First-principles data

TiMoS4 in P-6m2, #187 | DFT-LDA | average volume per atom: 17.2 Å³/atom
zincblende aluminum nitride | DFT (PBE) | average volume per atom: 10.7 Å³/atom; vs observed: AlN (P63mc): volume = 10.43 Å³/atom (diffraction)
TiSi2O6 in C2, #5, biaxially strained by +1% in the (100) plane | PET-OMAD-S (machine-learned potential) | average volume per atom: 15.2 Å³/atom
SnSiO4 in P21, #4, biaxially strained by +0.5% in the (010) plane | rigid-ion Morse (force field) (remark: doubtful: it relaxed to a cell whose proportions differ from the given one's by over 8%) | average volume per atom: 14.7 Å³/atom
NiCrO4 (nickel chromate) in Cmcm, #63, under uniaxial strain of +1% in the [100] direction | DFT (PBEsol) | average volume per atom: 11.1 Å³/atom; vs observed: unstrained NiCrO4 (Cmcm): volume = 11.57 Å³/atom (diffraction)
CuSnO2 in P4/nmm, #129 | r²SCAN+D3(BJ) | average volume per atom: 14.1 Å³/atom
WReS4 in P-6m2, #187, P = 4.5 GPa | rev-vdW-DF2 | average volume per atom: 16.5 Å³/atom
MgZnSe2 in P-4m2, #115 | MACE-MPA-0+D3(BJ) (machine-learned potential) | average volume per atom: 24.4 Å³/atom
CdTe (cadmium telluride) | MS2 | average volume per atom: 34.2 Å³/atom; vs observed: volume = 34.01 Å³/atom (diffraction)
Cr2WHfN4 in P3m1, #156, biaxially strained by -2% in the (0001) plane | DFT (PBEsol) (remark: doubtful) | average volume per atom: 9.1 Å³/atom
MgZn3O4 in R3m, #160, under uniaxial strain of -1% in the [1-100] direction | rigid-ion Morse (force field) | average volume per atom: 11.7 Å³/atom
cubic PbTiO3 in Pm-3m, started as Pmmm | SCAN | average volume per atom: 12.1 Å³/atom; vs observed: PbTiO3 (P4mm): volume = 12.68 Å³/atom (298 K, diffraction)
MoNbCN in Pmm2, #25 | DFT (PBE) | average volume per atom: 10.8 Å³/atom
TiSiO4 in Cmmm, +1.6% biaxial strain in the (010) plane | DFT-LDA | average volume per atom: 9.2 Å³/atom
HfZrS3Se in P3m1, #156, under uniaxial strain of -1% in the [0001] direction | PBE+D3(BJ) | average volume per atom: 22.1 Å³/atom
YLiS2O8 in Amm2, at 10 GPa | PET-MAD-S 1.6 (machine-learned potential) | average volume per atom: 10.6 Å³/atom
Pt6Au5Zn in P-6m2, #187, biaxially strained by -0.8% in the (10-10) plane | PET-MAD-S 1.6 (machine-learned potential) | average volume per atom: 16.0 Å³/atom
W2MoO9 in Cmmm | PET-MAD-S 1.6 (machine-learned potential) | average volume per atom: 14.9 Å³/atom
Ga2AlAs3 in Imm2, #44, biaxially strained by -1.5% in the (001) plane | r2SCAN meta-GGA | average volume per atom: 22.4 Å³/atom
Ni3Zn3GaPb in Amm2, #38 | PET-OMat-S (machine-learned potential) | average volume per atom: 14.6 Å³/atom
A15 Ti3Ir | CHGNet 0.3.0 (machine-learned potential) | average volume per atom: 15.9 Å³/atom; vs observed: volume = 15.64 Å³/atom (diffraction)
InN (indium nitride) in P-6m2, #187 | GFN1-xTB (tight binding) | average volume per atom: 15.3 Å³/atom; vs observed: InN (P63mc): volume = 15.39 Å³/atom (diffraction)
WO2Br in P4/mmm | PW91 | average volume per atom: 19.1 Å³/atom
TaNbVN3 in P3m1, #156 | DFT-LDA | average volume per atom: 9.8 Å³/atom